Simulation summary

HSE06@PBE run on MgCaF4 in Cmc2_1, no. 36, under 8 GPa finished: theoretical E_g^dir = 9.317 eV
MS2 run on rutile TiO2, under 4.5 GPa finished: theoretical E_g^dir = 2.248 eV; vs observed: TiO2 (rutile, P42/mnm) at ambient pressure: smallest direct gap = 3.2 eV
GGA-PBE run on SiO2 in I41/amd finished: theoretical E_g^dir = 6.420 eV; vs observed: SiO2 (P42/mnm): optical gap = 8.75 eV (single crystal, 290 K, optical absorption threshold)
GFN1-xTB (tight binding) run on AlB3N4 in Pm, +3.6% shear strain between [100] and [010] finished: theoretical E_g^dir = 0.861 eV
GGA-PBEsol run on TaPb2LaO6 in C2/m, no. 12, +3% equibiaxial strain in (001), other strain components zero finished: theoretical E_g^dir = 2.012 eV
PBE0@PBE run on Ta3NbO10 in Amm2, at 1.5 GPa finished: theoretical E_g^dir = 5.515 eV
r²SCAN0 run on HfSi2N4 in I-42d, no. 122, in the unit cell of GeSi2N4 finished: theoretical E_g^dir = 5.282 eV
GGA-PBEsol run on Zn2MgO3 in Imm2, no. 44, (001) biaxial strain, ε = +2% finished: theoretical E_g^dir = 1.347 eV; vs observed: Zn2MgO3 (alloy, P63mc): band gap = 3.99 eV (film, optical transmission)
LDA run on YLiTe2 in R-3m, no. 166 finished: theoretical E_g^dir = 1.888 eV
rev-vdW-DF2 run on W2Mo2Se3Te5 in P3m1 finished: theoretical E_g^dir = 0.701 eV
GGA-PBE run on TlSbO3 in R-3 finished: theoretical E_g^dir = 2.500 eV
r²SCAN+rVV10 run on WSSe in P-3m1, no. 164 finished: theoretical E_g^dir = 1.812 eV; vs observed: WSSe (alloy, P63/mmc): optical gap = 1.77 eV (1 layer, micro-photoluminescence peak)
HSE06@PBE run on GaAl2N3 in P3m1 finished: theoretical E_g^dir = 4.080 eV; vs observed: GaAl2N3 (alloy, P63mc): band gap = 4.87 eV (film, optical transmittance and reflectance)
r²SCAN run on Ta2Mg4Se9 in P-3c1, no. 165 finished: theoretical E_g^dir = 0.780 eV
GW (G0W0 from PBE) run on 3C-SiC, +1% equibiaxial strain in (111), other strain components zero finished: theoretical E_g^dir = 5.497 eV; vs observed: unstrained SiC (3C, F-43m): smallest direct gap = 6.0 eV (298 K)
PBE0@PBE run on SnZnO2 in R-3m finished: theoretical E_g^dir = 1.934 eV